Task: estimate the sX-LDA result for Ca2 Mg1 O3 [P-3m1, #164].
Answer: calculated smallest direct gap 5.577 eV and hole mass (harmonic mean over directions) 0.930 m_e

Q: What does HSE give for the (100) facet of Ba4 Cl1 Sb1 Te2 [I4/mmm, #139] (film 6.9 angstroms in thickness)?
A: The electron affinity is 2.09 eV.

Task: estimate the HSE12 result for the (100) facet of In1 Se3 Y1 [P2$_{1}$/m, #11] (film 7.0 angstroms in thickness).
Answer: calculated smallest direct gap 3.087 eV

Q: What does r²SCAN give for Zn substituting for W in CaWO4 [C2/c] (1 in 4)?
A: The net spin moment of the cell is 4 μB and the largest spin moment on one atom is 0.799 μB.

Task: estimate the r²SCAN result for the (001) facet of Ba1 Cu1 Ga2 [Cmcm, #63] (film 7.1 angstroms in thickness).
Answer: work function 3.40 eV

Q: What does SOGGA give for a neutral Zn vacancy (site 2 of 2) in HZn2BO4 [P21] (32-atom cell, from the pure elements) (remark: doubtful: it includes the strain energy of another functional's geometry)?
A: The defect formation energy is 5.94 eV.

Q: What does r²SCAN give for Al3 Ni1 Y3 Zn2 [P-62m, #189]?
A: The lattice constant a is 6.981 Å, the lattice constant c is 4.157 Å, the density is 5.085 g/cm³, the mean distance to the nearest neighbour is 2.719 Å and the shortest distance between two atoms is 2.616 Å.

Task: estimate the r²SCAN result for the (110) facet of Fe1 Ti2 [I4/mmm, #139] (film 8.3 angstroms in thickness).
Answer: density of states within about 0.2 eV of the Fermi level 0.761 states/eV per atom

Task: estimate the TPSS result for LaTiSi [P4/nmm].
Answer: density of states within about 0.4 eV of the Fermi level 1.226 states/eV per atom

Q: What does r2SCAN+rVV10 give for a neutral vacant Se site (site 1 of 3) in ordered Cd$_{0.75}$Zn$_{0.25}$Se$_{0.75}$Te$_{0.25}$ [Pmm2, #25] (32 atoms per supercell, pure elements as reference) (remark: doubtful: it includes the strain energy of another functional's geometry)?
A: The defect formation energy is 3.25 eV.

Q: What does r²SCAN give for NaLiH2Se2 [Pnn2]?
A: The mean electronic relative permittivity is 2.903 and the long-wavelength refractive index (mean over directions) is 1.704.

Task: estimate the GAM result for the (11-20) surface of MgCd2ZnS4 [R3m] (4.0 Å film).
Answer: calculated smallest direct gap 2.399 eV

Q: What does MEAM (force field) give for the (001) facet of Co1 Cr3 [Cmcm, #63] (film 8.0 angstroms in thickness)?
A: The surface energy is 1.92 J/m².

Task: estimate the GGA-PBEsol result for Y5AuSe4 [I4/m].
Answer: energy of formation -1.68 eV per atom

Task: estimate the r²SCAN result for the (0001) facet of C40 titanium disilicide [P6$_{2}$22, #180] (film 10.9 angstroms in thickness).
Answer: mean distance to the nearest neighbour 2.550 Å, distance between the film's outermost nuclei 8.799 Å and shortest distance between two atoms 2.533 Å

Task: estimate the MACE-MPA-0 (machine-learned potential) result for Cd3 Hg2 O6 Zn1 [Cm, #8].
Answer: highest zone-centre vibration of the computed cell 629.5 cm⁻¹

Task: estimate the r²SCAN result for the (100) facet of ordered Sn$_{0.8}$Ge$_{0.2}$Te [I4, #79] (film 14.7 angstroms in thickness).
Answer: ionization potential 4.49 eV

Task: estimate the r2SCAN+rVV10 result for Pt1 Sr3 [P6$_{3}$22, #182] (remark: doubtful: the average over energy may be far from the value at the Fermi level itself, and can even change the other way).
Answer: density of states within about 0.4 eV of the Fermi level 0.622 states/eV per atom

Task: estimate the DFT-LDA result for neutral antisite Cu on the Au sublattice in Au1 Cu4 Si1 [C2/m, #12] (24-atom supercell) (remark: doubtful).
Answer: density of states within about 0.4 eV of the Fermi level 0.348 states/eV per atom

Q: What does DFT-LDA give for a two-dimensional crystal of chromium thiochloride [P3m1, #156] (thickness 1 layer) (remark: doubtful)?
A: The electron affinity is 5.29 eV.

Q: What does HSE give for a neutral vacant La site (next to 4 Ru and 10 Sn) in La3 Ru2 Sn7 [P2/m, #10] (24 atoms per supercell, pure elements as reference) (remark: doubtful: it includes the strain energy of another functional's geometry)?
A: The defect formation energy is 4.15 eV.

Task: estimate the MACE-MPA-0 (machine-learned potential) result for Co1 Cr1 Mn2 [P4/mmm, #123].
Answer: elastic constant C44 120.5 GPa, Poisson's ratio (Hill average) 0.243, longitudinal speed of sound in a polycrystal 5.990 km/s, transverse speed of sound in a polycrystal 3.491 km/s and elastic Debye temperature 500.9 K

Task: estimate the DFT-LDA result for MnPS3 [C2/m].
Answer: largest spin moment on one atom 4.084 μB
Experimentally, it has an ordered moment of 4.43 μB (monoclinic layered, antiferromagnetic, for Mn, neutron powder diffraction).

Task: estimate the r2SCAN+D3(BJ)-ATM result for the (11-20) facet of Al2 As5 B1 In2 [R3m, #160] (film 4.0 angstroms in thickness).
Answer: electron affinity 3.70 eV